{"compound": "CoVCrC2", "space_group": "Pnnm", "method": "GGA-PBE", "highest spin magnetic moment among all atomic sites [μ_B]": 0.000}
{"compound": "In6Sb5N", "space_group": "P31m", "system": "-3.6% biaxial strain in the (0001) plane, other dimensions held", "method": "rev-vdW-DF2", "density of states N(E) averaged over approximately EF ± 0.4 eV [states/eV per atom]": 0.116}
{"compound": "orthorhombic ordered Ge0.5Si0.5O2", "space_group": "Imm2, #44", "method": "GGA-PBEsol", "formation enthalpy [eV atom⁻¹]": -2.24}
{"compound": "tetragonal CsGeI3", "space_group": "P4/mbm, #127", "method": "GGA-PBE", "calculated energy band gap [eV]": 0.64, "experimental value": "CsGeI3 (phase not stated): band gap 1.6 eV (298 K, direct, p-type, approximate)"}
{"compound": "monoclinic PbZn5S3Se3", "space_group": "Cm, #8", "method": "PET-MAD-S 1.6+D3(BJ) (machine-learned potential)", "volume per atom [A^3/atom]": 22.9}
{"compound": "tetragonal HgAlGaSe4", "space_group": "I-4, #82", "method": "PET-MAD-S 1.6 (machine-learned potential)", "B0 [GPa]": 37}
{"compound": "rock-salt NbC", "method": "GGA-PBE", "B0 [GPa]": 302, "experimental value": "bulk modulus 300 GPa (ultrasonic)"}
{"compound": "rhombohedral LaScO3", "space_group": "R-3c, #167", "method": "r²SCAN", "me* [mₑ]": 1.20}
{"compound": "orthorhombic FeB4", "space_group": "Pnnm, #58", "system": "-1.5% (010) biaxial strain", "method": "PET-OMAD-S (machine-learned potential)", "energy relative to the unstrained structure [meV/atom]": 5.058, "mean in-plane stress σ∥ (positive = tensile) [GPa]": -7.846}
{"compound": "2H-SiC", "space_group": "P63mc, #186", "system": "uniaxial ε_[1-100] = -3%, ε⊥ = 0", "method": "HSE06@PBE", "calculated energy band gap [eV]": 2.92, "experimental value": "unstrained SiC (2H, P63mc): band gap 3.2 eV"}
{"compound": "monoclinic HgPSe3", "space_group": "C2/m, #12", "system": "-1% (001) biaxial strain", "method": "PET-MAD-S 1.6+D3(BJ) (machine-learned potential)", "volume per atom [A^3/atom]": 25.0, "experimental value": "unstrained HgPSe3 (C2/c): volume 25.06 Å³/atom (diffraction)"}
{"compound": "orthorhombic SrSc2HfO6", "space_group": "Imm2, #44", "method": "GGA-PBE", "hole effective mass (harmonic mean over directions) [mₑ]": 1.197}
{"compound": "monoclinic ordered Hf0.5Ti0.5GeO4", "space_group": "C2/m, #12", "system": "-2% (010) biaxial strain", "method": "r²SCAN", "remark": "doubtful", "energy relative to the unstrained structure [meV/atom]": 11.67}
{"compound": "NiGaZn2", "space_group": "P4/mmm", "system": "+1.5% biaxial strain in the (001) plane, other dimensions held", "method": "GGA-PBEsol", "calculated energy band gap [eV]": 0.00}
{"compound": "RuCo2Cu", "space_group": "Imm2", "system": "-4.5% uniaxial strain along [010]", "method": "LDA", "density of states N(E) averaged over approximately EF ± 0.2 eV [states/eV per atom]": 1.408, "average vF [10⁵ m/s]": 1.975, "spin polarisation of the electronic states near the Fermi level [%]": -6.52, "highest spin magnetic moment among all atomic sites [μ_B]": 0.985}
{"compound": "orthorhombic BaGe", "space_group": "Cmcm, #63", "method": "LDA", "density of states N(E) averaged over approximately EF ± 0.2 eV [states/eV per atom]": 0.312}
{"compound": "rhombohedral Mo3Cr3Ga2", "space_group": "R32, #155", "system": "in the unit cell of Mo3Cr3Si2", "method": "r²SCAN", "density of states N(E) averaged over approximately EF ± 0.2 eV [states/eV per atom]": 0.578}
{"compound": "Pb2ZrTiO6", "space_group": "P4mm", "method": "GGA-PBE", "calculated energy band gap [eV]": 2.50}
{"compound": "CdZn3S2Se2", "space_group": "R3m", "system": "-1.2% biaxial strain in the (11-20) plane", "method": "GGA-PBEsol", "lowest Γ-point phonon frequency excluding acoustic modes (imaginary reported as negative) [cm^-1]": 35.78}
{"compound": "Mo4S5Se3", "space_group": "Pm", "system": "Pm order with 55% unlike pairs", "method": "SevenNet-l3i5+D3(BJ) (machine-learned potential)", "formation enthalpy [eV atom⁻¹]": -0.88}
{"compound": "cubic Te", "space_group": "Pm-3m, #221", "method": "r²SCAN", "volume per atom [A^3/atom]": 32.4, "experimental value": "Te (P3121): volume 33.94 Å³/atom (diffraction)"}
{"compound": "crednerite CuMnO2", "method": "GGA-PBE", "highest spin magnetic moment among all atomic sites [μ_B]": 3.641, "experimental value": "ordered moment 3.03 μB (for Mn, roughly, at 4 K, by neutron diffraction, on a powder)"}
{"compound": "Mn2Al2PbSn", "space_group": "P4mm", "system": "on the lattice of Mn2Al2PbGe", "method": "MS2", "net spin moment [μ_B/atom]": 0.57}
{"compound": "rhombohedral Sc2YAlO6", "space_group": "R3, #146", "method": "GGA-PBE", "calculated energy band gap [eV]": 4.61}